tetragonal Co-Pt-Pd-Ni compound Co2Pt2PdNi (P4mm), ε_biax = -1.5% in the (001) plane by AM05 -> net magnetic moment μ 0.90 Bohr magnetons per atom
monoclinic zirconium chromium selenide (ZrCrSe4) (P2/m) by DFT (LDA) -> net magnetic moment μ 0.37 Bohr magnetons per atom
orthorhombic strontium cobalt vanadium oxide (Sr4CoVO8) (Pmmn) by PBE+U -> net magnetic moment μ 0.17 Bohr magnetons per atom
cubic Ce-Sn compound CeSn (Pm-3m) by WC -> net magnetic moment μ 0.63 Bohr magnetons per atom
tetragonal Ta-Ni-Co compound TaNiCo2 (P4/mmm) by AM05 -> net magnetic moment μ 0.15 Bohr magnetons per atom
tetragonal Cr-Pt-In compound CrPt6In (P4/mmm) by optB88-vdW -> net magnetic moment μ 0.30 Bohr magnetons per atom
PuGe2 (P6/mmm) by DFT (LDA) (remark: not the ground state) -> net magnetic moment μ 1.83 Bohr magnetons per atom
PrNi5 (P6/mmm), +2.4% biaxial strain in the (0001) plane by DFT (PBEsol) (remark: doubtful) -> net magnetic moment μ 0.05 Bohr magnetons per atom
tetragonal Re-Fe-Co compound Re3FeCo4 (I4/mmm) by AM05 -> net magnetic moment μ 0.00 Bohr magnetons per atom
quaternary Heusler MnFeCoGa (F-43m), ε_biax = +1.5% in the (001) plane by DFT (r2SCAN) -> net magnetic moment μ 1.74 Bohr magnetons per atom [lab value: unstrained MnFeCoGa (F-43m): saturation moment per atom = 0.8 μB (5 K, SQUID magnetometry)]
Pb3NiO4 (R-3c) by DFT (PBEsol) -> net magnetic moment μ 0.25 Bohr magnetons per atom
monoclinic sodium chromium hydride (Na3CrH6) (C2/m) by DFT (PBEsol) -> net magnetic moment μ 0.30 Bohr magnetons per atom
cubic iron cobalt aluminum oxide (FeCoAl4O8) (F-43m) by HLE17 (remark: not the ground state) -> net magnetic moment μ 0.50 Bohr magnetons per atom
monoclinic ordered GdTa0.5Nb0.5O4 (P2) by hybrid DFT (HSE06) -> net magnetic moment μ 1.17 Bohr magnetons per atom
tetragonal La2MnZnAs2S2 (P-4m2), ε_biax = +0.5% in the (100) plane by MVS -> net magnetic moment μ 0.00 Bohr magnetons per atom
monoclinic cerium tungsten oxide (CeWO4) (C2/c) by DFT (r2SCAN) -> net magnetic moment μ 0.03 Bohr magnetons per atom